| crystal | symmetry | theory | remark | atomic volume [Å³/atom] | measured |
|---|---|---|---|---|---|
| In<sub>3</sub>GaSb<sub>4</sub> | No. 215 | GGA-PBEsol | - | 32.8 | - |
| spinel sodium molybdate | - | WC | - | 13.6 | volume 13.50 Å³/atom (298 K, diffraction) |
| Na<sub>3</sub>In<sub>2</sub>CoO<sub>6</sub> | No. 12 | GGA-PBEsol | - | 11.4 | - |
| Rb<sub>2</sub>Pd<sub>3</sub>Te<sub>4</sub> | No. 70 | r²SCAN | - | 32.1 | - |
| YSc<sub>3</sub>Si<sub>6</sub>N<sub>8</sub>O<sub>6</sub> | No. 8 | GGA-PBEsol | - | 11.1 | - |
| SrAl2Ga2 | I4/mmm | GGA-PBE | - | 21.7 | - |
| Hg<sub>2</sub>ZnTeS<sub>2</sub> | No. 44 | Stillinger-Weber (force field) | - | 26.0 | - |
| Ga<sub>4</sub>Sc<sub>3</sub>AlP<sub>8</sub> | No. 42 | PET-MAD-S 1.6 (machine-learned potential) | - | 22.4 | - |
| Pb2AlGa3O8 | P1 | SevenNet-l3i5 (machine-learned potential) | - | 15.5 | - |
| Ta2NbN3 | R32 | GGA-PBE | - | 10.9 | - |
| HfTiN | No. 65 | MACE-MPA-0 (machine-learned potential) | - | 14.0 | - |
| Rb<sub>2</sub>LiInCl<sub>6</sub> | No. 166 | vdW-DF | - | 29.0 | - |
| monoclinic ordered Sb<sub>2</sub>Se<sub>0.5</sub>S<sub>0.5</sub>Te<sub>2</sub> | Pm | PBE+D3(BJ) | - | 29.6 | - |
| TaMoW<sub>2</sub>CN<sub>3</sub> | No. 156 | r²SCAN | - | 10.3 | - |
| PbSn | Cm | vdW-DF-C09 | - | 38.9 | - |
| Ga<sub>2</sub>BP<sub>3</sub> | No. 6 | SevenNet-0+D3(BJ) (machine-learned potential) | - | 16.8 | - |
| Hg2SeTe | R3m | GGA-PBEsol | - | 31.8 | - |
| YNi2B2C | I4/mmm | GGA-PBEsol | - | 10.6 | - |
| zirconium titanate | No. 119 | GGA-PBE | - | 13.1 | - |
| Al3SbAs2 | P3m1 | PET-MAD-S 1.6 (machine-learned potential) | - | 25.0 | - |
| PtMn | P4/mmm | SevenNet-0 (machine-learned potential) | not the ground state | 15.2 | volume 14.66 Å³/atom (diffraction) |
| AgCuAl<sub>2</sub> | No. 160 | GGA-PBE | - | 15.6 | - |
| Bi<sub>2</sub>Sc<sub>2</sub>S<sub>3</sub>Te<sub>3</sub> | No. 8 | PET-OMat-S+D3(BJ) (machine-learned potential) | - | 26.8 | - |
| polar orthorhombic zirconia | - | SevenNet-0 (machine-learned potential) | - | 11.8 | volume 11.28 Å³/atom (diffraction) |